Calculated properties

DFT (r2SCAN) gives a (100)-oriented surface of Be2NiFe in P4/mmm, tetragonal a surface formation energy of 2.64 J m⁻². hybrid DFT (HSE06) gives beta-cristobalite silica in I-42d, tetragonal a volume of 15.4 Å3/atom. Experiment gives SiO2 (P3221) a volume of 13.03 Å³/atom (diffraction). hybrid DFT (HSE06) predicts that CsRbGa2TaO5(AsO4) in Pm has an a-axis lattice thermal conductivity at 300 K (BTE, HSE06) of 0.75 W/(m K), a lattice thermal conductivity along the b axis at 300 K from the Boltzmann transport equation with HSE06 of 0.98 W/(m K), a κL,c (300 K, BTE, HSE06) of 0.75 W/(m K), a mean free path above which phonons carry half of the heat at 300 K (Boltzmann transport, HSE06) of 7.6 nm, a mean lattice contribution to the thermal conductivity at 300 K with all elements monoisotopic (Boltzmann equation, HSE06) of 0.83 W/(m K) and a fraction of the scattering of heat-carrying phonons arising from four-phonon (4ph) processes in an HSE06 Boltzmann transport calculation at 300 K of 25.8 %. DFT (r2SCAN) predicts that LiTiCoSi in F-43m has a crystal density of 5.08 g cm⁻³, a formation energy ΔEcp relative to the most competing phases of -16 meV atom⁻¹ and a cohesive energy per atom of 4.50 eV/atom. DFT (r2SCAN) gives Ti2Cs6O7 in P21/c, monoclinic a magnetization M of 0.00 μB per atom. DFT (r2SCAN) gives Li2SiO3 in C2/m a volume of 7.5 Å3/atom. Experiment gives Li2SiO3 (Cmc21) a volume of 9.84 Å³/atom (diffraction). DFT (r2SCAN) predicts that TaTi2Sb in P42/mmc, tetragonal has a crystal density of 9.21 g cm⁻³, a cohesive energy per atom of 5.28 eV/atom and a DOS at EF of 0.889 per eV per atom. r2SCAN+rVV10 predicts that Nb2SnO4 in R3m, rhombohedral has a bulk elastic modulus of 60 GPa.